Computed values

* Zr2LiAu (space group P4/mmm, No. 123), using the Zr2PdAu cell parameters: hybrid DFT (HSE06) calculated band gap 0.00 eV
* ZrOHI (space group R-3m), on the lattice of ThOHI: r2SCAN+D3(BJ) lowest optical-branch frequency at the BZ center (negative for an imaginary mode) -154.8 cm⁻¹
* beta-zirconium nitride bromide: GW (G₀W₀@r2SCAN) calculated min. direct gap 3.020 eV
* NbW3CN3 (space group P3m1, No. 156): DFT (r2SCAN) unit-cell edge length a 2.903 Å, unit cell dimension c 11.45 Å, crystal density 13.88 g/cc, mean distance to the closest neighbouring atom 2.181 Å
* dicopper tin trisulfide (Cu2SnS3) (space group Imm2, No. 44): MACE-MPA-0 (machine-learned potential) (remark: without LO-TO splitting) ω_max(Γ) 328 cm⁻¹
* Ge2Si (space group Imm2, No. 44), -4.5% [001] uniaxial strain, lateral dimensions fixed: optB88-vdW (remark: doubtful: the gap is so narrow that the bands may be crossed or inverted) calculated min. direct gap 0.724 eV
* BaMgAgBi (space group F-43m, No. 216): WC V/N 28.8 A^3/atom
* Mo5RuPtAl (space group Pmm2): DFT (PBEsol) density of states N(E) averaged over approximately EF ± 0.2 eV 0.609 states/eV per atom, GH 120.8 GPa, polycrystalline Young's modulus (Hill) 315.6 GPa, ν (Hill average) 0.306, longitudinal sound velocity vl (polycrystalline) 6.203 km s⁻¹, transverse sound velocity vt of the polycrystalline aggregate 3.282 km s⁻¹
* AuNi2Zn (space group I-4m2): DFT (PBEsol) ρ(300 K) 7.4 uOhm cm
* ZrRh2Cu (space group P4/mmm, No. 123): DFT (PBEsol) calculated band gap 0.00 eV
* Cu2HgSnTeSe3 (space group Cm, No. 8): MACE-MPA-0 (machine-learned potential) transverse sound velocity vt of the polycrystalline aggregate 1.595 km s⁻¹, elastic Debye temperature θD 177.9 K
* lithium niobate (LiNbO3) (space group P-1, No. 2): PBE0-1/3 calculated min. direct gap 6.796 eV [experiment: LiNbO3 (R3c): smallest direct gap = 4.3 eV (single crystal, 298 K, direct transition)]
* normal spinel magnesium aluminate, +2% [110] uniaxial strain, lateral dimensions fixed: DFT (r2SCAN) mean distance to the closest neighbouring atom 1.926 Å, d_min(O–first shell) 1.920 Å, longest O–neighbour distance in the first coordination sphere 1.964 Å
* TaNbFe (space group Imma, No. 74): HISS elastic Debye temperature θD 344.8 K
* monoclinic yttria: DFT (PBEsol) lowest optical-branch frequency at the BZ center (negative for an imaginary mode) 90.35 cm⁻¹
* YSc2In3S6 (space group C2/m, No. 12): DFT (r2SCAN) maximum phonon frequency at Γ (simulation cell) 290.2 cm⁻¹
* InAl2CNO (space group R-3m): DFT-LDA V/N 11.4 A^3/atom
* HfTaGaC (space group P-3m1), +0.5% biaxial strain in the (11-20) plane: DFT (PBEsol) lowest optical-branch frequency at the BZ center (negative for an imaginary mode) 57.18 cm⁻¹
* PbZn3S4 (space group P-43m): PET-OMat-S (machine-learned potential) E_form -0.60 eV atom⁻¹
* CsMgAuSe2 (space group Cmme): DFT (PBEsol) average electronic part of the relative permittivity 5.439, polarization-averaged long-wavelength refractive index 2.332
* TaTiB4 (space group Pmmm, No. 47), superlattice period 1 + 1: DFT (r2SCAN) E_form -0.94 eV atom⁻¹
* KCuO (space group I4/mmm, No. 139): DFT (PBEsol) E_form -0.98 eV atom⁻¹
* CaTeF6 (space group C2/m, No. 12): DFT (PBEsol) (remark: without LO-TO splitting) ω_max(Γ) 565 cm⁻¹
* zinc germanate (Zn2GeO4) (space group I-42m, No. 121): HSEsol calculated band gap 3.82 eV [experiment: Zn2GeO4 (R-3): band gap = 4.4 eV (powder, diffuse reflectance)]